{"formula": "CsCdP", "sg": "P213, cubic", "xc": "r2SCAN+rVV10", "shear modulus [GPa]": 14, "Young's modulus [GPa]": 36}
{"formula": "LaNi4Al", "sg": "Cmmm, orthorhombic", "expt.": "LaNi4Al (alloy, P6/mmm): shear modulus = 56.82 GPa (0 K, resonant ultrasound)", "xc": "DFT (r2SCAN)", "shear modulus [GPa]": 58, "Young's modulus [GPa]": 153}
{"formula": "ScPdZn", "sg": "Cmcm, orthorhombic", "xc": "DFT (r2SCAN)", "shear modulus [GPa]": 46, "Young's modulus [GPa]": 122}
{"formula": "Si16Sb8As30Te9", "sg": "P-3, trigonal", "case": "spin polarisation off", "xc": "r2SCAN+rVV10", "shear modulus [GPa]": 15.1, "Young's modulus [GPa]": 39}
{"formula": "TbPd4In3", "sg": "P4/mmm, tetragonal", "xc": "DFT (PBE)", "shear modulus [GPa]": 31, "Young's modulus [GPa]": 85}
{"formula": "Lu2HfO5", "sg": "Cmcm, orthorhombic", "xc": "DFT (r2SCAN)", "shear modulus [GPa]": 59, "Young's modulus [GPa]": 158}
{"formula": "Ta3W3Ge2", "sg": "R32, rhombohedral", "xc": "DFT (r2SCAN)", "shear modulus [GPa]": 129, "Young's modulus [GPa]": 328}
{"formula": "MgB2O4", "sg": "I-4", "xc": "DFT (r2SCAN)", "shear modulus [GPa]": 101, "Young's modulus [GPa]": 255}
{"formula": "Sm3TiSb5", "sg": "P63/mcm, hexagonal", "xc": "r2SCAN+rVV10", "shear modulus [GPa]": 37, "Young's modulus [GPa]": 95}
{"formula": "alpha-germanium telluride", "sg": "R3m, rhombohedral", "expt.": "shear modulus = 23.4 GPa (ultrasonic pulse-echo time of flight), Young's modulus = 50.9 GPa (resonant ultrasound spectroscopy at room temperature)", "xc": "r2SCAN+rVV10", "shear modulus [GPa]": 29, "Young's modulus [GPa]": 68}
{"formula": "Ti2GaN", "sg": "P63/mmc", "xc": "DFT (PBE)", "shear modulus [GPa]": 109, "Young's modulus [GPa]": 266}
{"formula": "Os3Te8", "sg": "R-3, rhombohedral", "xc": "DFT (r2SCAN)", "shear modulus [GPa]": 56.7, "Young's modulus [GPa]": 136}